First-principles data

[rev-vdW-DF2] cubic Pb4Te3Se in Pm-3m: theoretical bandgap = 0.00 eV
[HSE06@PBE] SnSSe in P21/m, sheet, 2 layers: theoretical bandgap = 1.43 eV [experiment: SnSSe (alloy, P-3m1): band gap = 1.59 eV (nanostructure, diffuse reflectance)]